Calculated properties

Ag5LiF6 (P-3m1) (-3% biaxial strain in the (0001) plane) was studied in LDA, where its mean density of states in a window of roughly ±0.4 eV centred on E<sub>F</sub> equals 0.091 states/eV per atom.

InGaAl2O6 (Pm) was studied in r2SCAN, where its calculated E<sub>g</sub>^dir equals 2.540 eV.

Within HSE06@PBE, CdCl<sub>2</sub> (R-3m, no. 166) (applied [1-100]–[0001] shear of +4.5%) is found to have a calculated band gap of 4.70 eV. Experiment gives unstrained CdCl2 (R-3m) a band gap of 6.4 eV (single crystal, near-normal-incidence reflectance).

Within revPBE, C15 TaV2 (Fd-3m) is found to have a volume of 15.4 Å³ per atom. Experimentally, it has a volume of 15.29 Å³/atom (diffraction).

Within WC, β-PbO<sub>2</sub> is found to have a lowest ω<sub>opt</sub>(Γ) (< 0 if imaginary) of -91.30 1/cm.

A two-dimensional (2D) nanosheet of Sn4SSeTe2 was studied in rev-vdW-DF2, where its mean NN distance equals 2.779 angstrom, its thickness t measured between outermost atomic centres equals 8.842 angstrom, its length of lattice vector a equals 4.307 angstrom, its b-axis lattice constant equals 4.618 angstrom and its mean radius of the first coordination shell around the tin site equals 2.847 angstrom.

Within Tersoff (force field), wurtzite BeO (P6<sub>3</sub>mc, no. 186) (+2% [11-20] uniaxial strain) is found to have an energy relative to the unstrained structure of 4.008 meV/atom and a uniaxial stress (+ tensile, − compressive) of 8.624 GPa.

Within PBE, VMoN<sub>2</sub> (P-6m2, no. 187) (+1% [11-20] uniaxial strain) is found to have a lattice parameter c of 5.465 angstrom, a density of 7.646 g cm⁻³, a mean NN distance of 2.111 angstrom, a shortest N–X distance (X in the first shell) of 2.097 angstrom, a d<sub>max</sub> from N to its first coordination shell of 2.163 angstrom and a mean strain normal to the load axis of -0.193 %.

Within MACE-MPA-0 (machine-learned potential), Te<sub>2</sub>MoO<sub>9</sub> (Cmmm, no. 65) is found to have a compression modulus of 132 GPa.

Cd4Hg2STe5 (P3m1) (+1% uniaxial strain along [0001]) was studied in Stillinger-Weber (force field), where its volume equals 32.4 Å³ per atom.

Within PBEsol, Au<sub>3</sub>Sb (Pmmn, no. 59) is found to have a calculated band gap of 0.00 eV.

Within MACE-MPA-0 (machine-learned potential), Mg<sub>6</sub>CdZnSe<sub>8</sub> (C2/m, no. 12) is found to have a lowest ω<sub>opt</sub>(Γ) (< 0 if imaginary) of 49.79 1/cm.

Within PBEsol, CoCu (Pmm2) (+0.75% biaxial strain in the (001) plane) is found to have a volume of 11.0 Å³ per atom.

NiAg (R-3m, no. 166) was studied in SevenNet-0 (machine-learned potential), where its compression modulus equals 135 GPa.

Within PBEsol, CsCaI<sub>2</sub>Br (Pmmm, no. 47) (under biaxial strain of +2% in the (001) plane) is found to have a d<sub>max</sub> from Br to its first coordination shell of 2.829 angstrom and a lattice strain perpendicular to the (001) planes of -1.182 %.

A sheet of WSeTe (+1.6% biaxial strain in its plane) was studied in Stillinger-Weber (force field), where its lowest ω<sub>opt</sub>(Γ) (< 0 if imaginary) equals 130.3 1/cm.

InS (C2/m) (-0.5% biaxial strain in the (001) plane) was studied in rev-vdW-DF2, where its electron effective mass equals 0.28 m0. Measurements on unstrained InS (orthorhombic, Pnnm) find an electron mass of 0.4 m_e.

Within revPBE, LiMg<sub>2</sub>Pt (Fm-3m, no. 225) (under biaxial strain of +1% in the (001) plane) is found to have a lowest ω<sub>opt</sub>(Γ) (< 0 if imaginary) of 146.1 1/cm.

Within PBE, ScSi<sub>2</sub>NbO<sub>8</sub> (I-4m2, no. 119) (under biaxial strain of +2.4% in the (001) plane) (remark: doubtful) is found to have an electron effective mass of 2.26 m0.

Within MS2, ordered Si<sub>0.5</sub>Sn<sub>0.5</sub> (P6<sub>3</sub>mc, no. 186) (remark: doubtful: it includes the strain energy of another functional's geometry) is found to have a ΔH<sub>f</sub> of 0.20 eV/atom.

ZrSi<sub>3</sub>O<sub>8</sub> (Fmm2, no. 42) (-3% [001] uniaxial strain) was studied in PBE, where its d<sub>max</sub> from O to its first coordination shell equals 1.636 angstrom and its mean strain normal to the load axis equals 1.009 %.

CaBe<sub>2</sub>CS (P3m1, no. 156) (under biaxial strain of +3.6% in the (0001) plane) was studied in PBE (remark: without LO-TO splitting), where its highest Γ-point phonon frequency equals 848 1/cm.

Within SevenNet-0 (machine-learned potential), Li<sub>3</sub>Co<sub>2</sub>ZnO<sub>6</sub> (C2/m, no. 12) is found to have a volume of 8.7 Å³ per atom.

Within r2SCAN, Ba3CoGaO6 (R-3c) is found to have a magnetization M of 0.00 Bohr magnetons per atom.

AgAuSSe (R3m) was studied in PBEsol, where its mean density of states in a window of roughly ±0.2 eV centred on E<sub>F</sub> equals 0.823 states/eV per atom and its average electron speed at the Fermi level equals 4.617 10⁵ m/s.

Within PBE, RbLaZr<sub>2</sub>O<sub>6</sub> (Amm2, no. 38) (under biaxial strain of +2.4% in the (001) plane, other dimensions fixed) is found to have a calculated band gap of 3.20 eV.

Within r2SCAN, 2H-WSSe (under biaxial strain of -1% in the (0001) plane) is found to have a harmonic average of the effective mass of holes over crystal directions of 0.717 m0.

Cd5S2Se2Te (I-4m2) was studied in PET-OMat-S (machine-learned potential), where its compression modulus equals 45 GPa.

GeBi<sub>3</sub>InTe<sub>7</sub> (P3m1, no. 156) (at p = 3 GPa) was studied in rVV10, where its volume equals 31.8 Å³ per atom.

Ag (I4/mmm, no. 139) was studied in EAM (force field), where its volume equals 17.2 Å³ per atom. In the lab, Ag (Fm-3m) shows a volume of 17.06 Å³/atom (diffraction).

ordered W<sub>0.5</sub>Mo<sub>0.5</sub>N (P6<sub>3</sub>/mmc, no. 194) (under biaxial strain of -1.5% in the (0001) plane) was studied in PET-OMat-S (machine-learned potential), where its volume equals 10.0 Å³ per atom.

ScGe<sub>2</sub>SbTe<sub>5</sub> (P3m1, no. 156) (under biaxial strain of +3% in the (0001) plane, other dimensions fixed) was studied in HSEsol, where its calculated E<sub>g</sub>^dir equals 0.744 eV.